DFT results

Crystal	Space group	System	Functional	Remark	Result	measured
NiYKCl6	P312	-	GGA-PBEsol	-	mass density 2.652 g/cm³; mean distance to the closest neighbouring atom 2.493 angstrom; length of lattice vector a 6.465 angstrom; unit-cell parameter c 6.908 angstrom; average Ni-site bond length (6 nearest neighbors) 2.385 angstrom	-
hafnium disulfide	P4_2/nmc	-	HSE06 hybrid DFT	-	computed minimum direct energy gap 1.569 eV; hole eff. mass (directional harmonic avg.) 0.418 m_0	-
MoTa4Nb	C2/m	-	r2SCAN meta-GGA	-	average DOS within approximately ±0.2 eV of the Fermi level 0.994 states/eV per atom; G_VRH 66.36 GPa; Young's modulus E in the Hill approximation 179.8 GPa; Poisson's ratio (Voigt–Reuss–Hill average) 0.355; longitudinal sound velocity vl (polycrystalline) 4.540 km/s; transverse wave speed cT in a polycrystalline solid 2.151 km/s	-
Ag2CrS2F	P-3m1	spins parallel	M06-SX	-	magnetic moment per atom 0.50 Bohr magnetons per atom	-
Sc3Ni	Cmcm	-3% biaxial strain in the (001) plane	BLYP	-	average DOS within approximately ±0.2 eV of the Fermi level 1.340 states/eV per atom	-
BiInRbH	R3m	-	PET-OMAD-S (machine-learned potential)	-	G_VRH 10.80 GPa; Young's modulus E in the Hill approximation 27.39 GPa; single-crystal elastic constant C11 42.71 GPa; single-crystal elastic constant C12 19.08 GPa; single-crystal elastic constant C13 8.55 GPa; single-crystal elastic constant C33 27.47 GPa	-
Pb3Ba4O10	I4/mmm	-	r2SCAN meta-GGA	-	mass density 7.813 g/cm³; mean distance to the closest neighbouring atom 2.305 angstrom; length of lattice vector a 4.314 angstrom; unit-cell parameter c 30.40 angstrom; average Pb-site bond length (6 nearest neighbors) 2.156 angstrom	a = 4.287, c = 30.217 Å (neutron powder diffraction)
As4GeS8	F-43m	external pressure of 3 GPa	HSE06 hybrid DFT	-	computed energy gap 1.50 eV	-
Co2PdSi2	P4/mbm	-	MACE-MPA-0 (machine-learned potential)	-	bulk modulus K 197 GPa	-
MoHf3C3N	Amm2	-	DFT-LDA	-	average DOS within approximately ±0.2 eV of the Fermi level 0.344 states/eV per atom	-
Cu2ZnO3	Cmmm	-	MACE-MPA-0 (machine-learned potential)	-	formation energy -0.76 eV per atom	-
Al8Mn4U	I4/mmm	-	DFT-LDA	doubtful	volume 13.8 Å³ per atom	volume = 15.17 Å³/atom (diffraction)